Calculated properties

| Compound | Space group | Functional | Remark | Result | expt. |
|---|---|---|---|---|---|
| lacunar spinel AlV$_{4}$S$_{8}$ | F-43m, no. 216 | HSE06 | - | net magnetization 0.54 μB/atom | - |
| NaH$_{3}$Se$_{2}$O$_{6}$ | P2$_{1}$/c, no. 14 | GGA-PBE | - | calculated E$_{g}$ 4.27 eV | optical gap 4.95 eV (α, single crystal, 293 K, optical absorption edge) |
| xenotime YPO$_{4}$ | - | HSE06 | - | calculated E$_{g}$ 7.83 eV | optical gap 8.55 eV (powder, 7 K, exciton peak in VUV luminescence excitation spectrum) |
| Ba$_{2}$In$_{2}$Se$_{5}$ | Pbca, no. 61 | vdW-DF3-opt2 | - | formation energy -1.28 eV/atom | - |
| grossite (CaAl$_{4}$O$_{7}$) | - | r²SCAN | - | formation energy -3.32 eV/atom | formation enthalpy -950.7 kcal/mol (298 K) |
| rock-salt CaS | Fm-3m | AM05 | - | length of lattice vector a 5.650 Å | a = 5.697 Å |
| FeGe(OH)$_{6}$ | P1, no. 1 | r2SCAN+D3 | D3 may have made this false | formation energy -1.30 eV/atom | - |
| SrHI$_{3}$O$_{9}$ | P2$_{1}$/c, no. 14 | HSE06+D3 | - | volume 14.4 Å³/atom | - |